When Ba₃Al₂MoO₉ (P3̄m1, #164) (at p = 2 GPa) is calculated with B3LYP+SOC (remark: without LO-TO splitting), the highest phonon wavenumber at q = 0 (without LO–TO splitting) is 750 cm⁻¹. We ran PBEsol on La₂Ni₄ZnGe₃ (P4̄m2, #115) (lattice parameters set to La₂Rh₄ZnGe₃ values) (remark: without LO-TO splitting) and found that its highest phonon wavenumber at q = 0 (without LO–TO splitting) is 199 cm⁻¹. We ran HSE06 on LuAuSi (P6₃mc, #186) (lattice parameters set to LaAuSi values) (remark: doubtful) and found that its electronic density of states near the Fermi level (within about 0.2 eV) is 0.366 states/eV per atom. We ran PBEsol on Cs₂NaRhF₆ (Fm3̄m, #225) ((001) plane strained biaxially by +4.5%) and found that its calculated bandgap is 1.8 eV. We ran r2SCAN on BaSr2Al2MoO9 (P-3m1) and found that its ρ_calc is 5.757 g/cm³, its average nearest-neighbour interatomic distance is 2.058 Å, its cell length a is 5.472 Å, its lattice constant c is 6.744 Å, its mean nearest-neighbour (NN) distance of strontium for a coordination number of 12 is 2.735 Å and its mean nearest-neighbour (NN) distance of barium for a coordination number of 12 is 2.759 Å. We ran PBEsol on Ru₄PtNi (Cmmm, #65) (lattice parameters set to Fe₄PtNi values) and found that its electronic density of states near the Fermi level (within about 0.2 eV) is 0.856 states/eV per atom. We ran optPBE-vdW on TaRh2 (P63/mmc) and found that its electronic density of states near the Fermi level (within about 0.2 eV) is 0.902 states/eV per atom. We ran HSE06 on NiPt₅Cu₄Ga₂ (C2/m, #12) (at p = 4 GPa) and found that its calculated bandgap is 0.0 eV. When LaYCu2Al6 (Amm2) is calculated with HSE06, the formation energy per atom is -0.5 eV per atom. We ran HSE06 on CdHg₂Be₂O₅ (R3m, #160) (remark: doubtful) and found that its hole effective mass (harmonic mean over directions) is 0.623 m_e. When Mo₂IrRh (P4/mmm, #123) (under biaxial strain of +2.4% in the (001) plane, other dimensions fixed) is calculated with PBEsol, the electronic density of states near the Fermi level (within about 0.2 eV) is 0.545 states/eV per atom, the Fermi velocity averaged over the Fermi surface is 6.596 10⁵ m/s, the strain energy is 35.07 meV atom⁻¹ and the avg. in-plane stress (+ = tension) is 15.49 GPa. When Ga4AsSb3 (I-42m) is calculated with PBEsol+D3(BJ), the calculated bandgap is 0.0 eV. In experiments on GaAs0.25Sb0.75 (alloy, F-43m), the band gap is 0.68 eV (polycrystal, 300 K, optical). When ScHf₂B₆ (P6/mmm, #191) is calculated with r2SCAN+D3(BJ)-ATM, the calculated bandgap is 0.0 eV. When Sn₂Ge₂Se₂STe (Pm, #6) is calculated with r2SCAN+rVV10, the hole effective mass (harmonic mean over directions) is 0.341 m_e, the highest Γ-point phonon frequency of the simulation cell is 279.2 cm⁻¹ and the alloy formation enthalpy from the Pm parent compounds Sn₂Ge₂Se₃Te and Sn₂Ge₂S₃Te is -3.494 meV atom⁻¹. We ran r2SCAN+SOC on HgSnSe (Cmme, #67) (at p = 6 GPa) and found that its volume is 24 Å^3/atom. We ran r2SCAN on LaSc₃ (P6̄m2, #187) and found that its calculated bandgap is 0.0 eV. When Nb₃Au (Pm3̄n, #223) ((110) plane strained biaxially by -0.5%) is calculated with HSE06, the calculated bandgap is 0.0 eV. When unstrained Nb3Au (Pm-3n) is measured, the band gap is 0 eV (a metal, no gap). When Mg3HgS4 (P-43m) is calculated with r2SCAN (remark: without LO-TO splitting), the highest phonon wavenumber at q = 0 (without LO–TO splitting) is 348 cm⁻¹. When BaAg₂HfSe₃S (P1, #1) is calculated with AM05 (remark: doubtful: the cells may differ in a second way, such as a distortion that only some of them made, so their differences needn't come from the stated change), the alloy formation enthalpy from the I222 parent compounds BaAg₂HfSe₄ and BaAg₂HfS₄ is -3.978 meV atom⁻¹. We ran r2SCAN on SnSi5 (I-4m2) (on the lattice of GeSi5) and found that its calculated bandgap is 0.3 eV. When Ti₂PdAl₃ (R3̄m, #166) is calculated with r2SCAN-L, the electronic density of states near the Fermi level (within about 0.2 eV) is 0.584 states/eV per atom, the spin polarisation in the vicinity of the Fermi level is -6.60 % and the maximum atom-resolved spin moment is 0.770 μ_B. We ran r2SCAN on ZrTaAlC (P-6m2) and found that its 300 K lattice-scattering resistivity in the basal plane is 34.62 uOhm cm, its phonon-induced electrical resistivity in the c direction at 300 K is 55.14 uOhm cm, its λ_ep is 0.517 and its electron mean free path (EMFP) at 300 K is 5.436 nm. We ran rSCAN on InSbTeSSe (Pm) and found that its conduction-band effective mass is 0.20 m_e. When TiNi (P4/nmm, #129) is calculated with MS-B86bl, the formation energy per atom is -0.3 eV per atom. Experiment gives TiNi (phase not stated) a formation enthalpy of -67.8 kJ/mol (298 K).